Simulation summary

CdHg₃Te₄ (P4̄3m); GGA-PBEsol; E_form: -0.20 eV/atom
Mg2ZnS3 (Immm), Ag substituting for Zn, 1 in 5; revPBE+D3 (remark: doubtful: it includes the strain energy of another functional's geometry); substitutional energy: 1.25 eV
Ag (Fm3̄m), (001) surface plane, 6.1 Å thin film; WC (remark: doubtful: it includes the strain energy of another functional's geometry); γ_surf: 1.12 J/m2; vs experiment: Ag (Fm-3m): mean surface energy 1.14 J/m² (crystal-vapor)
SnCdSeTe (R3m), neutral Sn-on-Te antisite defect, 28 atoms/cell; RPBE; density of electronic states g(E) within roughly 0.4 eV on either side of the Fermi level: 0.222 states/eV per atom
Sc4InN5 (C2/m), O substituting for N (next to 1 In and 5 Sc), 1 in 15; GGA-PBEsol (remark: doubtful: it includes the strain energy of another functional's geometry); substitutional energy: -2.75 eV
TiCo₆Ge₆ (P6/mmm), (101̄1) surface plane, 11.4 Å thin film; r²SCAN; E_vac − E_F: 4.93 eV
Na2CdCl4 (Pbam), (010) surface, 17.7 Å film; HSE06@PBE; calculated band gap E_g: 5.21 eV
Fe3Ge (Pm-3m); GGA-PBE; density of electronic states g(E) within roughly 0.4 eV on either side of the Fermi level: 0.796 states/eV per atom; electron spin polarization in an energy window around E_F: -43.86 %; highest spin magnetic moment among all atomic sites: 2.211 μ_B; vs experiment: ordered moment 2.2 μB (for Fe, magnetization and Mossbauer spectroscopy)
CdHg2S3 (P3m1), neutral Hg vacancy (site 1 of 2), 24-atom cell; LDA (remark: doubtful: the moment doesn't fit the electron count, so bands are partly filled on this k-mesh); total magnetic moment per cell: 0.658 μ_B; highest spin magnetic moment among all atomic sites: 0.099 μ_B
PtPdSi (I-4m2), (100) surface, 8.1 Å film; r²SCAN; γ_surf: 1.40 J/m2
Ti₂Ta₂C₃ (R3m), neutral C vacancy defect (site 2 of 3), relative to the pure elements, supercell of 28 atoms; GGA-PBE (remark: doubtful: it includes the strain energy of another functional's geometry); defect formation enthalpy ΔH_f: 1.59 eV
PbBr2 (Pnma); HSE06@PBE; calculated band gap E_g: 3.29 eV